Computed values

CaSO4 in F-43m, (110) surface, 9.1 Å film / HSE06@PBE / theoretical smallest valence-to-conduction band gap at the same k-point 5.768 eV
wurtzite InAs / PBE0+D3(BJ) / theoretical smallest valence-to-conduction band gap at the same k-point 1.112 eV; vs measured: InAs (wurtzite, P63mc): band gap 0.44 eV (nanostructure, 300 K, polarized photocurrent spectroscopy)
ordered CdTe0.75Se0.25 in P-43m, neutral vacancy on the cadmium sublattice, pure-element reservoirs, 32-atom supercell / SevenNet-0 (machine-learned potential) / formation energy 1.6 eV
Ca2MgP2O8 in R-3m / PBEsol / mass per unit volume 3.454 g cm⁻³ / mean nearest-neighbour (NN) spacing 1.688 Å / cell length a 5.214 Å / length of lattice vector c 18.04 Å / average nearest-neighbor distance around Ca (CN = 6) 2.465 Å / average nearest-neighbor distance around Mg (CN = 6) 2.299 Å